DFT results

| Formula | Space group | System | Functional | Remark | Result | measured |
|---|---|---|---|---|---|---|
| cubic cadmium telluride | - | - | rSCAN | - | mh* (harmonic average over directions) 0.201 m_0 | hole mass 0.72 mₑ (of the heavy hole) |
| cubic perovskite cesium lead triiodide | - | - | PBE | - | mh* (harmonic average over directions) 0.157 m_0 | - |
| WMoS2Se2 | P-6m2 | - | GFN1-xTB (tight binding) | - | mh* (harmonic average over directions) 1.048 m_0; G_VRH 29.96 GPa; Hill Young's modulus EH 75.84 GPa; second-order elastic constant C11 166.7 GPa; second-order elastic constant C12 31.82 GPa | - |
| Mg2GeSiO6 | Cc, monoclinic | +3.6% uniaxial strain along [010] | r2SCAN | doubtful | mh* (harmonic average over directions) 4.128 m_0 | - |
| InAlP2 | P3m1 | - | optB88-vdW | - | mh* (harmonic average over directions) 0.284 m_0 | - |
| SnZr5N8 | F-43m, cubic | - | PBE | doubtful | mh* (harmonic average over directions) 0.653 m_0 | - |
| SrZnSe2 | P3m1, trigonal | at 0.5 GPa | LDA | doubtful | mh* (harmonic average over directions) 1.931 m_0 | - |
| lithium indium oxide (LiInO2) | I41/amd, tetragonal | - | WC | - | mh* (harmonic average over directions) 1.014 m_0 | - |
| BiSbI6 | - | 2D form, -2% uniaxial strain along a shortest lattice vector | PBE | doubtful | mh* (harmonic average over directions) 2.298 m_0 | - |
| titanium dioxide (TiO2) | Fm-3m, cubic | on the lattice of HfO2 | r2SCAN | - | mh* (harmonic average over directions) 0.575 m_0 | unstrained TiO2 (anatase, I41/amd): hole mass 0.8 m_e |
| Sr2ZrSnO6 | I4/m, tetragonal | - | LAK | doubtful | mh* (harmonic average over directions) 2.400 m_0 | - |
| SrSnO2 | P4mm, tetragonal | - | rVV10 | - | mh* (harmonic average over directions) 0.699 m_0 | - |
| ordered In1.5Ga0.5O3 | R3, rhombohedral | - | r2SCAN | doubtful | mh* (harmonic average over directions) 1.644 m_0 | - |
| ordered W0.25Mo0.75S2 | Pmm2, orthorhombic | +1% biaxial strain in the (010) plane | PBE+D3(BJ) | - | mh* (harmonic average over directions) 0.645 m_0; E(ε) − E(0) 2.772 meV/atom; mean in-plane stress σ∥ (positive = tensile) 2.747 GPa | - |
| Ge2SiN4 | P21/m | +1.6% biaxial strain in the (001) plane | LDA | - | mh* (harmonic average over directions) 1.245 m_0; mean in-plane stress σ∥ (positive = tensile) 6.110 GPa | - |
| AlB3N4 | Pmm2, orthorhombic | at 8 GPa | PBE+D3(BJ) | doubtful | mh* (harmonic average over directions) 1.163 m_0 | - |
| AuCu2I3 | P3m1, trigonal | -1.2% uniaxial strain along [11-20] | PBE+D3(BJ) | doubtful: the differences between the cells may be largely numerical noise or rounding | mh* (harmonic average over directions) 0.359 m_0 | - |
| InAlN2O8 | C2, monoclinic | - | PBE | - | mh* (harmonic average over directions) 3.624 m_0 | - |
| Mg2SnSiN4 | I-4, tetragonal | - | PBEsol | - | mh* (harmonic average over directions) 1.066 m_0 | - |
| ordered Sn0.25Si0.75C | Cm, monoclinic | - | PW91 | - | mh* (harmonic average over directions) 0.671 m_0 | - |
| RbLiClBr | R3m, rhombohedral | - | RPBE | - | mh* (harmonic average over directions) 1.891 m_0 | - |
| Pb2ZrHfO6 | Pmm2, orthorhombic | - | LDA | doubtful | mh* (harmonic average over directions) 0.536 m_0 | - |
| Fe3GaO6 | R3, rhombohedral | - | PBEsol | - | mh* (harmonic average over directions) 1.744 m_0; max. atomic spin moment ms 3.984 Bohr magnetons | - |
| cubic perovskite yttrium orthoaluminate | - | - | LDA | - | mh* (harmonic average over directions) 0.725 m_0 | - |